First-principles data

HfNb2C2 (space group R-3m), neutral C vacancy | DFT-LDA | change of the net moment by a vacancy: 0.00 μB
CuAlP₄ (space group P4₁) | r2SCAN, with faces that a learned potential relaxed and DFT didn't | formation energy of a 5 nm particle, from slabs that a learned potential relaxed and DFT didn't: -0.168 eV per atom
Co₂₇Ag₂₀Ge₂₅Si(0001) surface (space group P6̄2m), slab: large | learned potential, on a structure that it relaxed and DFT didn't | adsorption energy of C by a learned potential, on a structure that it relaxed and DFT didn't: 3.96 eV | adsorption energy of CH3 by a learned potential, on a structure that it relaxed and DFT didn't: 0.66 eV | adsorption energy of C less that of CH3 by a learned potential, on a structure that it relaxed and DFT didn't: 3.30 eV
Ca₂CdO₃ (space group Fddd) | r2SCAN+rVV10 | shear modulus: 70 GPa | Young's modulus: 177 GPa
La₃Y₂Hf₅N₁₀ (space group R3m) | r2SCAN meta-GGA | bulk modulus: 197 GPa
PtGa (space group P2₁3), neutral v(Ga) defect, under gallium-rich conditions | DFT (PBEsol) | formation energy: 2.19 eV
CuBS₂ (space group Pca2₁) | HSE06 hybrid DFT | calculated least direct gap: 3.10 eV; vs observed: CuBS2 (I-42d): band gap = 3.61 eV (powder, UV-Vis diffuse reflectance)
CsCdZn₃Ga₃Al₂Te₃Se₉ (space group P1) | r2SCAN+rVV10 | bulk modulus: 36 GPa